Computed values

triclinic C32H30O8S2 [P-1], external pressure of 1 GPa | M05-2X | calculated minimum direct band gap: 3.298 eV
rhombohedral ZrNa2SeO6 [R-3], (0001)-plane biaxial strain: +2% | HSE06 | calculated minimum direct band gap: 3.627 eV | energy difference ΔE with respect to the unstrained lattice: 8.010 meV/atom | mean in-plane normal stress in the tension-positive convention: 6.031 GPa
trigonal Ag2SrSeTe [P3m1], (10-10)-plane biaxial strain: +1.5% | HSE06 | calculated minimum direct band gap: 1.108 eV | energy difference ΔE with respect to the unstrained lattice: 2.795 meV/atom | mean in-plane normal stress in the tension-positive convention: 1.083 GPa
orthorhombic Zn4SeSTe2 [Aem2] | HSE06 | calculated minimum direct band gap: 2.168 eV
orthorhombic dichlorodifluoromethane [Fdd2], external pressure of 4 GPa | HSE06+D3 | calculated minimum direct band gap: 7.482 eV
monoclinic bismuth dioxide [C2/c], (001)-plane biaxial strain: +3% | PBEsol | calculated minimum direct band gap: 0.969 eV; vs experimental value: unstrained BiO2 (C2/c): band gap = 2.0 eV (powder)
trigonal ZnHg2MgTe4 [P3m1] | HSE06 | calculated minimum direct band gap: 0.923 eV
rhombohedral In2ZnGeO6 [R3] | GW (G₀W₀@r2SCAN) | calculated minimum direct band gap: 3.483 eV
Pb2Sn2HgS5 [Cm], +0.5% biaxial strain in the (001) plane | SCAN+rVV10 | calculated minimum direct band gap: 0.825 eV
hexagonal PtMgO3 [P6322] | HSE06 | calculated minimum direct band gap: 3.908 eV
orthorhombic PNO [I212121] | DD-r2SCANH | calculated minimum direct band gap: 9.029 eV
orthorhombic V2MgS4 [Imm2], external pressure of 4 GPa | LDA | calculated minimum direct band gap: 0.378 eV
Ga2B2N3As [Imm2] | HSE06 | calculated minimum direct band gap: 2.812 eV
monoclinic Cu2SiS3, external pressure of 2.5 GPa | AM05 | calculated minimum direct band gap: 1.599 eV; vs experimental value: Cu2SiS3 (Cc) at ambient pressure: band gap = 2.56 eV (powder)
C6H10N4O [P-1], at 0.5 GPa | HSE06+D3 | calculated minimum direct band gap: 5.164 eV
Pb2Mg2SSe3 [P4mm], at 4.5 GPa | mTASK | calculated minimum direct band gap: 1.973 eV